Computed values

With r²SCAN, we obtain for K2Cd3Te4 (Ibam, No. 72) a magnetic moment of 0.00 μB per atom.
With r²SCAN, we obtain for MoReB (Fmmm, No. 69) a magnetic moment of 0.00 μB per atom.
Calculations on the Sc2SiBSe (11-23) surface (P63/mmc, No. 194) with r²SCAN yield a surface energy σ of 1.34 J m-2.
With r²SCAN, we obtain for SnGeTe2 (R3m, No. 160) an incompressibility of 19 GPa.
With r²SCAN, we obtain for CuHgCdInTe4 (I-4, No. 82) (temperature: 300) a κ_L,c(300 K) from DFT (r2SCAN) + phonon BTE of 1.59 W/m-K.
Calculations on the Mo4TcGeB2 (213) surface (I4/mcm, No. 140) with r²SCAN yield a surface energy σ of 2.54 J m-2.
With TASK, we obtain for CaMgAlCN (P3m1) a theoretical E_g^dir − E_g (TASK) of 1.01 eV.
With r²SCAN, we obtain for CdGeO3 perovskite an average volume per atom of 10.3 Å³ per atom. As measured, CdGeO3 (C2/c) has a volume of 12.98 Å³/atom (diffraction).
Calculations on PdPtBe4 (F-43m, No. 216) (spin-orbit: if heavy) with Ziman's formula (on r2SCAN's electron-phonon coupling, with PBEsol's spin-orbit correction) yield a phonon-limited (1/ρ)(dρ/dT) at T = 300 K of 0.405 % per K.
Calculations on Pa2PbC (P-3m1, No. 164) with r²SCAN yield a G of 36 GPa and an elastic modulus of 96 GPa.
With r²SCAN, we obtain for the Ta9Ir8AuGa2Ge7 (10-13) surface (P3m1, No. 156) (remark: may be polar) a surface energy σ of 2.17 J m-2.
Calculations on GeSiBr (P-3m1, No. 164) with HSE06 yield a theoretical E_g^dir of 1.63 eV and a theoretical band-gap energy (incl. SOC) of 1.54 eV.
Calculations on Cd4TeSeS2 (I-42m, No. 121) with an optimally tuned hybrid (PBE-based) yield a tuned percentage of short-range HF exchange of 35.4 % and a spatial spread of the Wannier orbital on which the hybrid functional is tuned of 3.45 Å².
Calculations on pyroxmangite (MnSiO3) (P-1) with r2SCAN+U yield an incompressibility of 99 GPa. Experiment gives MnSiO3 (clinopyroxene P21/c) a bulk modulus of 102 GPa.
Calculations on Li2HgSiO4 (I-42m, No. 121) with HSE06 yield a smallest HSE06 direct gap between the first and second conduction bands near the band edge of 4.4 eV.
Calculations on HP3-SiS2 with HSE06 yield a theoretical E_g^dir of 4.15 eV.
With r²SCAN, we obtain for the (130) surface of Nb5Ni2B5 (Cmcm) (no spin) a surface energy σ of 3.06 J m-2.
With r²SCAN, we obtain for TlCuZrSe3 (Cmcm, No. 63) a magnetic moment of 0.00 μB per atom.
Calculations on Ba(IO3)2 (Cc, No. 9) with r2SCAN+rVV10 yield a ΔH_f of -1.17 eV/atom. In experiments on Ba(IO3)2 (C2/c), the formation enthalpy is -1027 kJ/mol (298 K).
With r2SCAN, for the best-conducting or the mean polarisation, we obtain for SrMg5 (P6/mmm, No. 191) a ħω_p of the lowest plasmon (most conductive polarisation or polarisation average) of 9.91 eV.
With r2SCAN+U, we obtain for Pt2TiO6 (C2/m) a theoretical band gap E_g of 0.76 eV.
Calculations on CdSbAs (I212121, No. 24) (temperature: 600, bands: hse06, carriers: holes, doping: 19) with AMSET without the carriers' screening of phonons (r2SCAN's bands fitted to HSE06's, with spin-orbit coupling) yield a S (AMSET, p = 10¹⁹ cm⁻³, T = 600 K) of 265 uV/K, a (S²σ)_max for hole doping (AMSET, T = 600 K) of 17.8 μW/(cm K²), an AMSET best-axis power factor S²σ at optimal hole doping at 600 K of 21.3 μW/(cm K²), a ratio of the maximum p-type power factor along the best axis to the worst-axis power factor at the same carrier concentration (AMSET, 600 K) of 1.3 and a p-type zT_max at 600 K for an assumed κ_lat of 0.47.
Calculations on Sc3HfN4 (Cmmm, No. 65) with r²SCAN yield an average volume per atom of 11.4 Å³ per atom.
With r²SCAN, we obtain for Cs2ReN3 (Cc, No. 9) a volumetric mass density of 5.72 g cm⁻³, an energy above the lowest-energy combination of other phases of 46 meV atom⁻¹ and an energy of cohesion of 4.32 eV/atom.